Crystal & Symmetry & System & Method & Remark & Result & lab value \\
\hline
InGaSeTe & R3m & sheet, 1 layer & HSE06@PBE & - & calculated E$_{gap}$ 1.08 eV & - \\
wurtzite AlN & P6$_3$mc, #186 & neutral interstitial N, 48-atom supercell & DFT-PBEsol & - & net magnetic moment of the simulation cell (spin only) 1 μB; largest atomic spin magnetic moment 0.367 μB & - \\
In$_6$SbP$_3$As$_2$ & P3m1, #156 & - & PET-OMAD-S+D3(BJ) (machine-learned potential) & - & G$_H$ 25.39 GPa; Young's modulus E in the Hill approximation 66.90 GPa; elastic tensor component C$_{11}$ 99.43 GPa; elastic tensor component C$_{12}$ 44.34 GPa; elastic tensor component C$_{13}$ 37.74 GPa; elastic tensor component C$_{33}$ 112.0 GPa & - \\
L12 MnNi3 & Pm-3m & Al substituting for Ni, 16.7% Al & optB88-vdW & - & DOS near E$_F$ (about ±0.4 eV) 0.640 states/eV per atom; spin polarisation of the electronic states near the Fermi level 2.81 %; net magnetic moment of the simulation cell (spin only) 9.088 μB; largest atomic spin magnetic moment 3.313 μB & - \\
Zn$_2$CdTe$_3$ & P3m1, #156 & (11-20)-oriented surface, 4.3 Å slab & DFT (LDA) & - & ⟨d$_{NN}$⟩ 2.567 Å; vertical distance between the film's topmost and bottommost nuclei 2.949 Å; smallest interatomic separation 2.530 Å & - \\
zinc-blende GaP & F-43m & (110) surface, 3.9 Å film & DFT-PBE & - & electron affinity (EA) 3.70 eV & electron affinity = 3.74 eV ((110) face, photoemission ionisation energy less the band gap) \\
Mn2ZnS3 & Immm & (001) surface, 5.3 Å film & DFT-PBEsol & not the ground state & surface energy γ 1.01 J m-2 & - \\
Ge4SSeTe2 & Pm & sheet, 1 layer & DFT (LDA) & doubtful & E$_{vac}$ − E$_{VBM}$ 4.50 eV & - \\
ordered GaP$_{0.5}$As$_{0.5}$ & Pmn2$_1$, #31 & (100)-oriented surface, 5.9 Å slab & revPBE+D3(BJ) & - & surface energy γ 0.96 J m-2 & - \\
NbYO$_4$ & P2$_1$, #4 & (100)-oriented surface, 5.2 Å slab & MACE-MPA-0 (machine-learned potential) & - & surface energy γ 0.81 J m-2 & - \\
PbSe & Cmcm, #63 & two-dimensional (2D) nanosheet, 4-layer stack & HSEsol & - & electron affinity (EA) 3.53 eV & PbSe (Fm-3m): electron affinity = 4.2 eV \\
TaP2 & C2/m & - & DFT-PBEsol & - & smallest interatomic separation 2.199 Å & - \\